Cd4S3Te in R-3m, (11-20) surface, 7.8 Å film by DFT (r2SCAN) => mean NN distance 2.585 Å, distance between the top and bottom atomic planes of the slab 7.293 Å, closest atom–atom distance 2.514 Å
MoTiPdS₆ in Cm, Sb-on-S substitution (SbS) (site 1 of 6), sublattice concentration 1/30 by PBE+D3(BJ) => lattice parameter a 11.48 Å, b 3.149 Å, c-axis length 9.641 Å, ⟨dNN⟩ (dopant site, 3-fold coordination) 2.821 Å, relative change in volume per atom 0.770 %
Al₁₁GeH₃₆ in C2/m by DFT (PBEsol) (remark: doubtful) => maximum atom-resolved spin moment 0.082 μB
MgV2O6 in C2/m by DFT (PBE) (remark: doubtful: it includes the strain energy of another functional's geometry) => formation energy per atom -2.39 eV atom⁻¹; vs observed: formation enthalpy -2200 kJ/mol (298 K, Kubaschewski's thermochemical tables)
MoTaS₂Se₂ in P6̄m2 by DFT (PBE) (remark: doubtful) => electronic density of states near the Fermi level (within about 0.4 eV) 0.394 states/eV per atom
ordered Cd₀.₅Hg₀.₅S₀.₅Te₀.₅ in R3m, (112̄0) surface, 4.5 Å thick film by DFT (r2SCAN) => electron affinity (EA) 3.82 eV
cobalt monoboride (CoB) in Pnma, (001) surface, 3.9 Å thick film by RPBE => electronic density of states near the Fermi level (within about 0.2 eV) 1.127 states/eV per atom
CdCu₂Li in P6₃/mmc, (101̄0) surface, 11.0 Å thick film by PET-MAD-S 1.6 (machine-learned potential) => surface energy σ 1.30 J/m^2
Sb₄SeS₃I₄ in Pm by PBE+D3(BJ) => calculated band-gap energy 1.41 eV
CuCoFe₂ in Pmmm, (110) surface, 4.2 Å thick film by DFT (PBE) => electronic density of states near the Fermi level (within about 0.2 eV) 1.152 states/eV per atom, near-EF spin polarization -68.69 %, maximum atom-resolved spin moment 2.731 μB
SnZnSe2 in R3m by PBEsol+D3 => average volume per atom 25.9 Å3/atom
B₂CTe in R3m by DFT-LDA (remark: doubtful: it includes the strain energy of another functional's geometry) => formation energy per atom 0.77 eV atom⁻¹
Ti2Rh in I4/mcm, Ag substituting for Rh, 12.5% Ag by AM05 => electronic density of states near the Fermi level (within about 0.4 eV) 1.528 states/eV per atom
Pt4SSe7 in Pm, sheet, 2 layers by r²SCAN+rVV10 => calculated band-gap energy 0.68 eV
NbTiO₄ in I4̄m2 by WC => net magnetization 0.11 Bohr magnetons per atom
tetragonal silver gallium sulfide, (110) surface, 8.0 Å thick film by DFT (r2SCAN) => electron affinity (EA) 4.05 eV
PtIr₆ in Immm, Co-on-Pt substitution (CoPt), doped with 25% cobalt by DFT (PBEsol) (remark: doubtful) => total magnetization of the cell 1.52 μB
AgCrS2 in R3m, (11-20) surface, 6.9 Å film by DFT (PBEsol) => maximum atom-resolved spin moment 2.899 μB
RuTiTe in F4̄3m, (110) surface, 8.6 Å thick film by DFT (PBEsol) => surface energy σ 1.51 J/m^2
phi-In₂Ag in I4/mcm, Cd-on-In substitution (CdIn), doped with 25% cadmium by WC => electronic density of states near the Fermi level (within about 0.4 eV) 0.384 states/eV per atom
BiNaH₆ in R3̄, Sn-on-Bi substitution (SnBi), sublattice concentration 1/4 by r²SCAN+rVV10 => electronic density of states near the Fermi level (within about 0.4 eV) 0.155 states/eV per atom
ordered AlAs₀.₈₇₅Sb₀.₁₂₅ in C2, neutral antisite Al on the As sublattice (AlAs) (site 1 of 4), 32-atom supercell by DFT-LDA => calculated width of the largest electronic gap close to EF 0.433 eV, calculated gap between the highest occupied and lowest unoccupied levels 0.000 eV
AlGaInAs₃ in P3m1 by DFT (PBEsol) (remark: doubtful: it includes the strain energy of another functional's geometry) => formation energy per atom -0.29 eV atom⁻¹
L12 Cu₃Au by DFT (PBE) => lattice parameter a 3.796 Å, density ρ 11.77 g/cm3, mean NN distance 2.684 Å, closest atom–atom distance 2.684 Å; vs observed: a = 3.75 Å (L1_2)
Cr₂VSeSTe₄, neutral antisite Cr on the Te sublattice (Cr_Te) (site 2 of 4) in a sheet, 27-atom supercell, referenced to the pure elements by MACE-MPA-0 (machine-learned potential) (remark: not the ground state) => defect formation enthalpy ΔHf 2.60 eV
corundum-type indium oxide in R3̄c by DFT (PBE) => calculated direct band gap 1.043 eV; vs observed: In2O3 (Ia-3): band gap 2.61 eV
Li₁₅Si₄ in I4̄3d, As-on-Si substitution (AsSi), sublattice concentration 1/8 by DFT (PBEsol) => substitution energy E_sub -1.93 eV
palladium ditelluride (PdTe₂) in P3̄m1 by PET-OMAD-S (machine-learned potential) => average volume per atom 23.8 Å3/atom; vs observed: volume 23.90 Å³/atom (113 K, diffraction)
AlMg, film, in (112̄0) orientation,, t_film ≈ 9 Å, surface ∥ parent {110}_cubic, outermost Mg → In by DFT (PBE) => vacuum work function 3.98 eV
B2 HgLi, neutral antisite Li on the Hg sublattice (LiHg), supercell of 32 atoms, under mercury-rich conditions by DFT-LDA (remark: doubtful: it includes the strain energy of another functional's geometry) => defect formation enthalpy ΔHf 1.39 eV
Cr₂WP₃ in P6̄m2, (112̄0) surface, 7.8 Å thick film by DFT (PBE) (remark: doubtful) => calculated band-gap energy 0.00 eV
GaIn₂Sb₃ in P3m1, (112̄0) surface, 4.5 Å thick film by AM05 (remark: doubtful: it includes the strain energy of another functional's geometry) => surface energy σ 0.34 J/m^2